Simulation summary

1. MgCd₃Si₄P₈ (Cc): HSEsol (remark: without LO-TO splitting) highest optical phonon frequency at Γ 518 cm⁻¹
2. CaScAsF₂ (P3m1): DFT-r2SCAN (remark: without LO-TO splitting) highest optical phonon frequency at Γ 345 cm⁻¹
3. magnesium dititanate (Cc): DFT-r2SCAN (remark: without LO-TO splitting) highest optical phonon frequency at Γ 790 cm⁻¹; vs experimental value: MgTi2O5 (alloy, Cmcm): highest zone-centre phonon 782.5 cm⁻¹ (Raman)
4. TmY₇Ac₈O₂₄ (P1): DFT-r2SCAN (remark: without LO-TO splitting) highest optical phonon frequency at Γ 598 cm⁻¹
5. GaZr₂NbO₈ (I4̄2m): DFT-r2SCAN (remark: without LO-TO splitting) highest optical phonon frequency at Γ 737 cm⁻¹
6. BaGa₃AlThN₆ (P1): DFT-PBEsol (remark: without LO-TO splitting) highest optical phonon frequency at Γ 802 cm⁻¹
7. Sr₂MgAs₂ (Cmc2₁): HSEsol (remark: without LO-TO splitting) highest optical phonon frequency at Γ 289 cm⁻¹
8. GaAl₃O₆ (R3̄): r2SCANh (remark: without LO-TO splitting) highest optical phonon frequency at Γ 832 cm⁻¹
9. bismutocolumbite (bismuth niobate): r2SCANh (remark: without LO-TO splitting) highest optical phonon frequency at Γ 902 cm⁻¹; vs experimental value: highest zone-centre phonon 894 cm⁻¹ (powder, Raman scattering at room temperature)
10. CmTiMoO₆ (Pna2₁): r2SCAN+U (remark: without LO-TO splitting) highest optical phonon frequency at Γ 837 cm⁻¹
11. Sr₂HfO₄ (P4₂/ncm): DFT-r2SCAN (remark: without LO-TO splitting) highest optical phonon frequency at Γ 822 cm⁻¹
12. nickel niobate (P4₂/n): r2SCAN+U (remark: without LO-TO splitting) highest optical phonon frequency at Γ 867 cm⁻¹; vs experimental value: NiNb2O6 (columbite, orthorhombic, Pbcn): highest zone-centre phonon 882 cm⁻¹ (powder, 300 K, micro-Raman)
13. Cr₄Ti₅GeO₁₈ (P1̄): r2SCAN+U (remark: without LO-TO splitting) highest optical phonon frequency at Γ 794 cm⁻¹
14. CdVO3 (P-1): r2SCAN+U (remark: without LO-TO splitting) highest optical phonon frequency at Γ 703 cm⁻¹
15. Si2C (P43212): r2SCANh (remark: without LO-TO splitting) highest optical phonon frequency at Γ 815 cm⁻¹
16. ScGaN₂ (Pmc2₁): DFT-r2SCAN (remark: without LO-TO splitting) highest optical phonon frequency at Γ 672 cm⁻¹